First-principles data

crystal	space group	system	method	calculated lowest direct bandgap [eV]	observed
hexagonal La2O2S	-	+2.4% uniaxial strain along [0001]	LDA	3.143	-
MgZn2O3	Cmc21	-1% uniaxial strain along [010]	PBEsol	1.428	MgZn2O3 (alloy, P63mc): band gap = 3.99 eV (film, optical transmission)
ZrPtSe2Te2	-	two-dimensional structure, +3% biaxial strain in its plane	LDA (VWN)	0.713	-
LiBiHfTiO6	F-43m	at 12 GPa	HSEsol	2.631	-